First-principles data

| Compound | Space group | Case | Functional | Calculated energy gap [eV] | measured |
|---|---|---|---|---|---|
| NaLuO2 | P63/mmc | under 6 GPa pressure | DSH | 7.38 | - |
| Ag2ZnSnS4 | Pc | +1.5% biaxial strain in the (001) plane | GLLB-SC | 1.79 | - |
| GaInAl2O6 | P-3m1 | on the lattice of ScInAl2O6 | HISS | 5.28 | - |
| CaVB4 | P6/mmm | on the lattice of CaNbB4 | hybrid DFT (HSE06) | 0.00 | - |
| Hf2IrCu | Fm-3m | at the lattice parameters of Hf2FeCu | sX-LDA | 0.00 | - |
| PbCd2ZnSe4 | Pm | +2.4% biaxial strain in the (001) plane, other dimensions held | DD-RSH-CAM | 1.37 | - |
| Lu4SnC2P | P-6m2 | - | DFT (r2SCAN) | 0.00 | - |
| CsNaOsO4 | I-4 | (100) in-plane biaxial strain of -1% | hybrid DFT (HSE06) | 2.56 | - |
| A15 Nb3Pt | - | - | rSCAN | 0.00 | band gap = 0 eV (A15, a metal, no gap) |
| Zn2NF | I41/amd | - | MS0 | 0.45 | Zn2NF (phase not stated): band gap = 2.8 eV |
| RuPSe | P21/c | - | hybrid DFT (HSE06) | 0.83 | - |
| TiHgSe2 | R3m | - | DFT-PBEsol | 0.00 | - |
| MnRuZn4 | P4/mmm | - | PBEsol+DMFT | 0.00 | - |
| Ti4AlAg3 | I4/mmm | - | hybrid DFT (HSE06) | 0.00 | - |
| YAlF6 | Fm-3m | - | MS-B86bl | 8.18 | - |
| Ba2V2O7 | C2/m | - | DFT-PBEsol | 3.32 | Ba2V2O7 (P-1): band gap = 3.09 eV (powder, UV-visible absorption edge) |